At the r2SCAN+rVV10 level, Zn2TeCl2 [I-4m2] shows a net magnetic moment μ of 0.00 Bohr magnetons per atom.
At the VASP (PBEsol) level, a crystal of GaAs with zinc doping of 10^16.4 per cm³, thermally annealed at 400 °C following 600 °C growth at anion share 0.38 under hydrogen at 10^−1 bar shows a log10 hole carrier concentration (cm-3) of 16.60 and a dopant supersaturation of -1.04 eV.
According to VASP (PBEsol with hybrid band edges), Si–30% Ge alloy with boron doping of 10^19.25 cm⁻³, grown at 900 °C under a hydrogen partial pressure of 10^0 bar and post-annealed at 625 °C (remark: an upper limit) has a log10 of the compensating charge density in cm⁻³ of 12.
According to r2SCAN+rVV10, CaIr2Ge2 [I4/mmm] has a net magnetic moment μ of 0.00 Bohr magnetons per atom.
According to GGA-PBE, the (10-13) surface of LaAuGe [P63mc] has a surface energy σ of 0.95 J m-2.
According to VASP (PBEsol), a crystal of InAs with beryllium doping of 10^20.37 per cm³, thermally annealed at 400 °C following 700 °C growth at anion share 1 under hydrogen at 10^−1 bar has a log10 hole carrier concentration (cm-3) of 20.37, an acceptor energy level of 0.0147 eV and a dopant supersaturation of 0.364 eV.
At the HSE level, TiInSBr5 [P2_1] shows a calculated smallest direct gap of 2.68 eV.
At the diode avalanche simulation with ionisation coefficients from HSE06-matched PBE bands and PBE phonons level, an AlAs region 0.6 µm thick with a doping level of 2 × 10¹⁵ cm⁻³ shows a voltage at breakdown of 30.3 V.
According to r2SCAN-D4, zeolitic SiO2 (IZA code LAU) with S at 0 bridging sites has a bulk modulus of 38.6 GPa and an E_bind(H2O) of 33.7 kJ mol⁻¹.
At the r²SCAN level, Zn11Mg2 [Pm-3] shows a theoretical density of 6.46 g/cm3, an E_hull (compound itself excluded from the hull) of -8 meV atom⁻¹, a cohesive energy of 1.59 eV per atom and a N(EF) of 0.20 per eV per atom.
According to PET-MAD, by classical dynamics, ZnRu3Ba2P4 [P4/nmm] (temperature: 1600) has a mean linear thermal expansion coefficient from 300 to 1600 K by molecular dynamics with a universal interatomic potential of 11.5 ppm/°C.
According to the study of a defect (r2SCAN, against HSE06's band edges), an interstitial hydrogen atom in Ca2SbI [R-3m] has an E_f(defect) at EF = (EV + EC)/2 for the most favorable chemical potentials of 1.49 eV and a formation energy of H_i⁺ at the VBM relative to H2 gas of 0.70 eV.
At the GGA-PBE level, AcOs [Cmcm] shows a calculated E_gap of 0.00 eV.
According to r²SCAN, ZnAl2Rh2O7 [R3m] has a theoretical density of 5.95 g/cm3, an E_hull (compound itself excluded from the hull) of 56 meV atom⁻¹ and a cohesive energy of 5.29 eV per atom.
According to a hybrid's calculation of manganese's light (HSE06 ΔSCF on r2SCAN+U's structure, scaled to measurement), α-CdSO4 [Pmn21] (ion: Mn2+) has an emission energy Eem of Mn²⁺ of 2.28 eV.
At the r2SCAN+rVV10 level, anti-CdCl2-type Cs2O [R-3m] shows a cell volume per atom of 31.9 A^3/atom. When Cs2O (R-3m) is measured, the volume is 33.10 Å³/atom (diffraction).